Calculated properties

When sphalerite-type cadmium selenide (-3% axial strain in the [110] direction) is calculated with DFT (PBEsol), the cell volume per atom is 27.9 Å3/atom. Experiment gives unstrained CdSe (P63mc) a volume of 28.05 Å³/atom (diffraction). When 2H-WSe2 (P63/mmc) is calculated with DFT-LDA, the cell volume per atom is 19.5 Å3/atom. In the lab, it shows a volume of 20.15 Å³/atom (diffraction). When Zr₄CuRh (P4/mmm) is calculated with DFT (PBEsol), the cell volume per atom is 18.8 Å3/atom. When TaVNbRu (Imma) is calculated with optPBE-vdW, the cell volume per atom is 15.9 Å3/atom. When Au2HgPbTe4 (I-42m) is calculated with MACE-MPA-0 (machine-learned potential), the cell volume per atom is 35.8 Å3/atom. When In₂Ga₂AsP₃ (P3m1) is calculated with PET-OMAD-S (machine-learned potential), the cell volume per atom is 23.4 Å3/atom. When Cu₂CdSiSeTe₃ (Cm) (-2% axial strain in the [100] direction) is calculated with r²SCAN+SOC, the cell volume per atom is 26.3 Å3/atom. When AlB₃P₄ (R3m) is calculated with GFN1-xTB (tight binding), the cell volume per atom is 14.2 Å3/atom. When Cd₃Mg₂Se₂Te₃ (R3m) is calculated with r²SCAN+D3(BJ), the cell volume per atom is 31.4 Å3/atom. When Sn₂Ge₂PAs₃ (C2) is calculated with DFT (PBEsol), the cell volume per atom is 23.4 Å3/atom. We ran DFT (PBEsol) on KCuH₂ (C2/m) and found that its cell volume per atom is 15.5 Å3/atom. We ran SCAN+rVV10 on MoNi4 (I4/m) and found that its cell volume per atom is 11.1 Å3/atom. Measurements on it find a volume of 11.66 Å³/atom (diffraction). We ran DFT-LDA on YHOSe (P2₁/m) and found that its cell volume per atom is 15.6 Å3/atom. When YPt₃P (P4mm) is calculated with WC, the cell volume per atom is 17.2 Å3/atom. When Hg₆ZnS₂Se₅ (R3m) is calculated with PET-MAD-S 1.6 (machine-learned potential), the cell volume per atom is 27.7 Å3/atom. We ran HSE06 hybrid DFT on VO₂F (vanadium dioxyfluoride) (Imma) and found that its cell volume per atom is 12.2 Å3/atom. When YScNb₂O₈ (P2) is calculated with r²SCAN+D3(BJ), the cell volume per atom is 11.7 Å3/atom. When NiVP2 (P63/mmc) is calculated with vdW-DF2, the cell volume per atom is 14.2 Å3/atom. When CaInAlSe₄ (I4̄) is calculated with r2SCAN meta-GGA, the cell volume per atom is 29.4 Å3/atom. We ran PET-OMat-S (machine-learned potential) on Nb₃WNi₂Al₆ (R3m) and found that its cell volume per atom is 14.7 Å3/atom. We ran vdW-DF2 on LuSc₂S₄ (C2/m) and found that its cell volume per atom is 22.5 Å3/atom. When Mg₂ScPd₂ (C2/m) is calculated with HSE06 hybrid DFT, the cell volume per atom is 17.7 Å3/atom. When TiSi (titanium monosilicide) (P4/mmm) is calculated with DFT (PBEsol), the cell volume per atom is 14.0 Å3/atom. We ran r2SCAN meta-GGA on AlB₃SbAs₃ (Pm) and found that its cell volume per atom is 17.0 Å3/atom.